Volume: theory against experiment

C26H26Br2N2S3 (P-1). Calculations give 10.82 Å³/atom with PET-MAD-S 1.6+D3(BJ) (machine-learned potential) and 10.56 Å³/atom with rVV10. In the lab it is 11.26 Å³/atom (298 K, diffraction).

BaCdGaF7 (C2/c). Calculations give 14.19 Å³/atom with HSE and 13.9 Å³/atom with r²SCAN. Experiment gives 13.90 Å³/atom (293 K, diffraction).

ZnC2O4·4H2O (P3121). Calculations give 9.34 Å³/atom with r2SCAN+rVV10. In the lab it is 10.13 Å³/atom (173 K, diffraction).

C5H7Cl4N2Sb (P21/c). Calculations give 13.88 Å³/atom with r2SCAN+rVV10. Experiment gives 14.32 Å³/atom (200 K, diffraction).

MnPd (P4/mmm). Calculations give 13.23 Å³/atom with DFT-LDA, 13.94 Å³/atom with GGA-PBEsol, 14.88 Å³/atom with r²SCAN, 14.5 Å³/atom with PBE+rVV10L and 14.66 Å³/atom with r2SCAN+rVV10. In the lab it is 14.84 Å³/atom (diffraction).

Nb3Co4B7 (Cmcm). Calculations give 9.28 Å³/atom with the RPA on the volume (on r2SCAN's orbitals), 9.36 Å³/atom with GGA-PBE, 9.19 Å³/atom with r²SCAN and 9.15 Å³/atom with r2SCAN+rVV10. Measurements give 9.40 Å³/atom (diffraction).

C8O4S2 (Pca21). Calculations give 14.1 Å³/atom with r2SCAN+D3(BJ) and 13.96 Å³/atom with rVV10. Experiment gives 14.67 Å³/atom (diffraction).

ErNiSi3 (Cmmm). Calculations give 15.92 Å³/atom with r²SCAN and 16.14 Å³/atom with GGA-PBE. Experiment gives 16.12 Å³/atom (295 K, diffraction).

Rb2NaMnO4 (P21/m). Calculations give 17.27 Å³/atom with r²SCAN, 17.68 Å³/atom with HSE, 18.26 Å³/atom with GGA-PBE, 17.22 Å³/atom with GGA-PBEsol and 17.29 Å³/atom with r2SCAN+U. In the lab it is 17.55 Å³/atom (293 K, diffraction).

C12H10Cl2HgN2O4 (P-1). Calculations give 10.86 Å³/atom with r2SCAN+rVV10, 11 Å³/atom with r2SCAN+D3(BJ), 11.1 Å³/atom with rVV10, 10.38 Å³/atom with SevenNet-l3i5+D3(BJ) (machine-learned potential) and 11.3 Å³/atom with PET-OMat-S+D3(BJ) (machine-learned potential). Experiment gives 11.63 Å³/atom (298 K, diffraction).

L12 MnNi3 (Pm-3m). Calculations give 10.76 Å³/atom with GGA-PBEsol, 11.34 Å³/atom with GGA-PBE, 10.81 Å³/atom with WC, 10.32 Å³/atom with DFT-LDA and 11.58 Å³/atom with HSE. Experiment gives 11.60 Å³/atom (diffraction).

CeSc3(BO3)4 (R32). Calculations give 11.07 Å³/atom with r²SCAN, 11.32 Å³/atom with GGA-PBE and 11.08 Å³/atom with r2SCAN+U. Experiment gives 11.03 Å³/atom (diffraction).